r2SCAN run on Ge2Nb2O7 (C2/m, #12) finished: V/N = 15.8 Å^3/atom
r2SCAN run on Cu6SiGe (Pmm2) finished: V/N = 12.0 Å^3/atom
PBEsol run on silicon diselenide (P21/c, #14), -1% uniaxial strain along [010] finished: V/N = 25.3 Å^3/atom; vs expt.: unstrained SiSe2 (Ibam): volume 28.28 Å³/atom (diffraction)
r2SCAN run on VTaMoIr (F-43m, #216) finished: V/N = 15.1 Å^3/atom
GFN1-xTB (tight binding) run on Al7N2P3As2 (R3m, #160) finished: V/N = 19.0 Å^3/atom
rVV10 run on C4H12F4O2Se2Sn2 (P-1, #2) finished: V/N = 11.9 Å^3/atom
PBEsol run on Cu2ZnY2S5 (Cm, #8) finished: V/N = 20.7 Å^3/atom
PBEsol run on CaAg2Se4 (I41/a, #88), at 2 GPa finished: V/N = 22.5 Å^3/atom